Calculated properties

formula & space group & system & method & result & experimental value \\
\hline
GeSi7 & P-43m & - & G0W0 from r2SCAN, before the exciton & theoretical G0W0 band gap without excitonic effects 1.10 eV & - \\
SrP2 & P21/c, #14 & - & DFT-HSE06 & theoretical lowest direct bandgap 1.70 eV; theoretical band gap including spin-orbit coupling 1.44 eV & smallest direct gap = 1.5 eV (UV-vis spectroscopy), band gap = 1.3 eV (UV-vis spectroscopy) \\
CeSn3 & Pm-3m, #221 & - & r2SCAN+rVV10 & largest site-resolved magnetic moment 0.95 μB; μ0M 0.00 T; abs(P(EF)) 0.00 %; FM stabilisation energy against the most favourable competing order -36 meV per magnetic atom & - \\
CdSnSbP & I212121 & - & DFT-HSE06 & theoretical electronic band gap 0.37 eV & - \\
IrPt2 & P-3m1, #164 & fluorine interstitial & DFT-r2SCAN & F binding energy (one added atom) -1.82 eV; effective volume of one added fluorine atom 15.7 Å^3; change in the cell's net magnetic moment due to a single fluorine interstitial 0.00 μB & - \\
AsS & Pbcn & interstitial Cl & the study of a defect (r2SCAN+rVV10, against HSE06's band edges) & formation energy of the defect with the Fermi level at mid-gap, under growth conditions that favour it 1.88 eV; interstitial E_f at EF = Eg/2 (elemental chemical potential) 0.68 eV & - \\
Mg7Hg8SnO16 & C2/m, #12 & - & r2SCANh & density 8.22 g cm⁻³; E_compound − E_competing phases 66 meV per atom & - \\
LaMg4Ge2 & P42/mnm, #136 & - & DFT-r2SCAN & heat of formation -0.45 eV per atom & - \\
Ag16Mg7SbO32 & I-4 & - & DFT-r2SCAN & heat of formation -0.83 eV per atom & - \\
MnFe2Ga3(131) & Cmmm, #65 & - & DFT-r2SCAN & work function Φ 4.62 eV & - \\
AlTa11N12 & R32, #155 & - & DFT-r2SCAN & heat of formation -1.21 eV per atom & - \\
BiScSe3 & R3m, #160 & - & vdW-DF3-opt2 & net magnetization 0.00 μB/atom & - \\
Ni3Pt2 & P-1, #2 & - & DFT-r2SCAN & density 14.77 g cm⁻³; E_compound − E_competing phases 39 meV per atom; cohesive energy per atom 5.14 eV per atom; D(EF) 0.91 per eV per atom & - \\
Mo6Fe3NiN2(111) & P21, #4 & - & DFT-r2SCAN & surface energy σ 2.73 J/m² & - \\
YTiNi & P4/nmm & - & revTPSS & heat of formation -0.27 eV per atom & - \\
huntite-type terbium aluminum borate & - & - & DFT-r2SCAN & electron polaron level below the CBM 3.61 eV; energy gain on self-trapping of an excess electron 1.19 eV & - \\
Ag2HgSnTe2Se2 & C2, #5 & neutral selenium vacancy, Se-rich growth conditions & r2SCAN+rVV10 & formation energy 1.36 eV & - \\
Ca7Cu16MnS16(01-11) & P-3m1, #164 & - & DFT-r2SCAN & surface energy σ 0.37 J/m² & - \\
CaSn2O5 & Cmcm, #63 & - & G0W0 from r2SCAN (with r2SCAN's spin-orbit coupling added) & theoretical direct QP gap (G₀W₀+SOC) 3.99 eV; theoretical energy of the minimum direct gap above Eg in G₀W₀ with SO coupling 0.07 eV & - \\
NaGaGe2O6 & C2/c & - & DFT-HSE06 & volume 11.5 A^3/atom & volume = 11.46 Å³/atom (293 K, diffraction) \\
ThFe5Al7(010) & Imm2, #44 & - & DFT-r2SCAN & surface energy σ 1.75 J/m² & - \\
Cu2Ga2Te3Se(30-1) & C2, #5 & - & r2SCAN+rVV10 & surface energy σ 0.55 J/m² & - \\
CrVO4-type iron vanadate & - & - & r2SCAN+U & volume 11.9 A^3/atom & volume = 11.86 Å³/atom (diffraction) \\
V5Au & Cmmm, #65 & - & DFT-r2SCAN & incompressibility 150 GPa & - \\